r2SCAN+rVV10 predicts that Pb<sub>2</sub>VO<sub>3</sub>F<sub>2</sub> (#107) has a largest atom-resolved magnetic moment of 0.68 Bohr magnetons, a J<sub>s</sub> of 0.00 T and an energy change from FM to the most stable non-FM ordering of -28 meV per magnetic atom. r2SCAN meta-GGA gives K<sub>2</sub>MnCrF<sub>6</sub> (#139) a largest atom-resolved magnetic moment of 4.15 Bohr magnetons, a J<sub>s</sub> of 0.32 T and an energy change from FM to the most stable non-FM ordering of -18 meV per magnetic atom. r2SCAN+U predicts that LiNiO<sub>2</sub> (#14) has a largest atom-resolved magnetic moment of 0.99 Bohr magnetons, a J<sub>s</sub> of 0.00 T and an energy change from FM to the most stable non-FM ordering of -3.4 meV per magnetic atom. r2SCAN+rVV10 predicts that Li<sub>2</sub>Mn<sub>2</sub>OS<sub>2</sub> (#139) has a largest atom-resolved magnetic moment of 3.88 Bohr magnetons, a J<sub>s</sub> of 0.00 T and an energy change from FM to the most stable non-FM ordering of -171 meV per magnetic atom. r2SCAN+U predicts that K2CrSbF6 (R-3m) has a largest atom-resolved magnetic moment of 2.44 Bohr magnetons and a J<sub>s</sub> of 0.03 T. r2SCAN meta-GGA predicts that Fe<sub>2</sub>PdSi (#216) has a largest atom-resolved magnetic moment of 3.01 Bohr magnetons, a J<sub>s</sub> of 1.25 T, an absolute spin polarisation at the Fermi level of 4 % and an energy change from FM to the most stable non-FM ordering of 83 meV per magnetic atom. r2SCAN+U gives CoV<sub>2</sub>O<sub>6</sub> (#139) a largest atom-resolved magnetic moment of 2.49 Bohr magnetons, a J<sub>s</sub> of 0.00 T and an energy change from FM to the most stable non-FM ordering of -13.8 meV per magnetic atom. When CoV2O6 (C2/m) is measured, the ordered moment is 4.77 μB (for Co, 4 K, neutron powder diffraction). When CoV2O6 (P-1) is measured, the saturation moment per atom is 0.3222 μB (powder, in a saturating field, 2 K, magnetisation isotherm). r2SCAN meta-GGA predicts that FeAlBr<sub>6</sub> (#146) has a largest atom-resolved magnetic moment of 3.92 Bohr magnetons, a J<sub>s</sub> of 0.00 T and an energy change from FM to the most stable non-FM ordering of -10 meV per magnetic atom. HSE06 hybrid DFT gives FeMo(SO<sub>4</sub>)<sub>3</sub> (#148) a largest atom-resolved magnetic moment of 4.11 Bohr magnetons and a J<sub>s</sub> of 0.10 T. r2SCAN+U gives Zn<sub>2</sub>FeO<sub>3</sub> (#44) a largest atom-resolved magnetic moment of 3.31 Bohr magnetons, a J<sub>s</sub> of 0.00 T and an energy change from FM to the most stable non-FM ordering of -47 meV per magnetic atom. r2SCAN meta-GGA gives MnTiO(PO4) (C2/c) a largest atom-resolved magnetic moment of 4.13 Bohr magnetons, a J<sub>s</sub> of 0.00 T and an energy change from FM to the most stable non-FM ordering of -4 meV per magnetic atom. r2SCAN+rVV10 gives LiMn4Sb3 (I-4m2) a largest atom-resolved magnetic moment of 4.16 Bohr magnetons, a J<sub>s</sub> of 0.00 T and an energy change from FM to the most stable non-FM ordering of -290.5 meV per magnetic atom. r2SCAN meta-GGA gives Ni<sub>3</sub>Fe<sub>3</sub>Se<sub>5</sub>S<sub>3</sub> (#160) a largest atom-resolved magnetic moment of 3.44 Bohr magnetons, a J<sub>s</sub> of 0.01 T, an absolute spin polarisation at the Fermi level of 65 % and an energy change from FM to the most stable non-FM ordering of -88 meV per magnetic atom. DFT (PBE) gives ZrFe<sub>4</sub>Co<sub>6</sub>Pd (#123) a largest atom-resolved magnetic moment of 2.81 Bohr magnetons, a J<sub>s</sub> of 1.51 T, an absolute spin polarisation at the Fermi level of 25 % and an energy change from FM to the most stable non-FM ordering of 111 meV per magnetic atom. r2SCAN meta-GGA predicts that CeAl2 (P6/mmm) has a largest atom-resolved magnetic moment of 0.87 Bohr magnetons, a J<sub>s</sub> of 0.00 T, an absolute spin polarisation at the Fermi level of 0.0 % and an energy change from FM to the most stable non-FM ordering of -5 meV per magnetic atom. Experimentally, CeAl2 (Fd-3m) has an ordered moment of 0.8 μB (for Ce, approximate amplitude of sinusoidally modulated moment (spin density wave)). r2SCAN meta-GGA gives Sr8NiN (P-3m1) a largest atom-resolved magnetic moment of 0.22 Bohr magnetons, a J<sub>s</sub> of 0.00 T, an absolute spin polarisation at the Fermi level of 4 % and an energy change from FM to the most stable non-FM ordering of 170 meV per magnetic atom. r2SCAN+U gives Cs3Mn5O12 (P1) (remark: the magnetic order is undecided) a largest atom-resolved magnetic moment of 3.32 Bohr magnetons, a J<sub>s</sub> of 0.19 T and an energy change from FM to the most stable non-FM ordering of -1 meV per magnetic atom. DFT (PBE) gives HfFe6Ge6 (P6/mmm) a largest atom-resolved magnetic moment of 1.98 Bohr magnetons, a J<sub>s</sub> of 0.00 T, an absolute spin polarisation at the Fermi level of 0.0 % and an energy change from FM to the most stable non-FM ordering of -36 meV per magnetic atom. When it is measured, the ordered moment is 1.9 μB (for Fe, powder neutron diffraction at low temperature). DFT (PBE) gives Ti<sub>2</sub>Fe<sub>3</sub>Al<sub>2</sub> (#191) a largest atom-resolved magnetic moment of 1.49 Bohr magnetons, a J<sub>s</sub> of 0.23 T and an absolute spin polarisation at the Fermi level of 18 %. r2SCAN+rVV10 predicts that CaMn<sub>2</sub>Sb<sub>2</sub> (#164) has a largest atom-resolved magnetic moment of 4.22 Bohr magnetons and a J<sub>s</sub> of 0.00 T. When it is measured, the ordered moment is 3.4 μB (for Mn, neutron diffraction). r2SCAN+U gives MgNi<sub>2</sub>(BO<sub>3</sub>)<sub>2</sub> (#58) a largest atom-resolved magnetic moment of 1.72 Bohr magnetons, a J<sub>s</sub> of 0.00 T and an energy change from FM to the most stable non-FM ordering of -8 meV per magnetic atom. r2SCAN+U predicts that K<sub>2</sub>Mn<sub>2</sub>V<sub>9</sub>O<sub>17</sub> (#1) (remark: the magnetic order is undecided) has a largest atom-resolved magnetic moment of 4.01 Bohr magnetons, a J<sub>s</sub> of 0.22 T and an energy change from FM to the most stable non-FM ordering of -14 meV per magnetic atom. r2SCAN meta-GGA gives LiRh<sub>2</sub>OsO<sub>6</sub> (#31) a largest atom-resolved magnetic moment of 0.46 Bohr magnetons, a J<sub>s</sub> of 0.11 T, an absolute spin polarisation at the Fermi level of 99 % and an energy change from FM to the most stable non-FM ordering of 12 meV per magnetic atom. r2SCAN+rVV10 gives NaMn2CrO6 (P63/m) (remark: the magnetic order is undecided) a largest atom-resolved magnetic moment of 2.47 Bohr magnetons, a J<sub>s</sub> of 0.00 T and an energy change from FM to the most stable non-FM ordering of -27 meV per magnetic atom. r2SCAN+U gives FeHPO3 (C2/m) a largest atom-resolved magnetic moment of 3.49 Bohr magnetons, a J<sub>s</sub> of 0.00 T and an energy change from FM to the most stable non-FM ordering of -2 meV per magnetic atom. DFT (PBE) predicts that Ti<sub>2</sub>NbSn (#131) has a largest atom-resolved magnetic moment of 0.14 Bohr magnetons, a J<sub>s</sub> of 0.08 T, an absolute spin polarisation at the Fermi level of 6 % and an energy change from FM to the most stable non-FM ordering of 2 meV per magnetic atom. r2SCAN meta-GGA predicts that AuVS<sub>2</sub> (#194) has a largest atom-resolved magnetic moment of 0.79 Bohr magnetons, a J<sub>s</sub> of 0.00 T and an energy change from FM to the most stable non-FM ordering of -18 meV per magnetic atom. r2SCAN+rVV10 predicts that CsCrS<sub>2</sub> (#71) has a largest atom-resolved magnetic moment of 2.40 Bohr magnetons, a J<sub>s</sub> of 0.00 T and an energy change from FM to the most stable non-FM ordering of -111 meV per magnetic atom. r2SCAN+U gives WIBr<sub>2</sub> (#63) a largest atom-resolved magnetic moment of 2.04 Bohr magnetons, a J<sub>s</sub> of 0.00 T and an energy change from FM to the most stable non-FM ordering of -164.8 meV per magnetic atom. DFT (PBE) gives Li<sub>5</sub>Cu<sub>2</sub>O<sub>4</sub>(O<sub>2</sub>)<sub>2</sub> (#6) a largest atom-resolved magnetic moment of 0.29 Bohr magnetons, a J<sub>s</sub> of 0.07 T, an absolute spin polarisation at the Fermi level of 88 % and an energy change from FM to the most stable non-FM ordering of 19 meV per magnetic atom. r2SCAN meta-GGA gives UAsS (#129) (remark: the magnetic order is undecided) a largest atom-resolved magnetic moment of 2.39 Bohr magnetons, a J<sub>s</sub> of 0.49 T, an absolute spin polarisation at the Fermi level of 72 % and an energy change from FM to the most stable non-FM ordering of 1 meV per magnetic atom. In experiments on UAsS (P4/nmm), the ordered moment is 1.14 μB (for U, neutron diffraction) and the saturation moment per atom is 0.39 μB (4.2 K, spontaneous moment from easy-axis magnetisation). DFT (PBE) gives U<sub>4</sub>Ga<sub>13</sub> (#229) a largest atom-resolved magnetic moment of 2.19 Bohr magnetons, a J<sub>s</sub> of 0.00 T, an absolute spin polarisation at the Fermi level of 0.0 % and an energy change from FM to the most stable non-FM ordering of -119 meV per magnetic atom.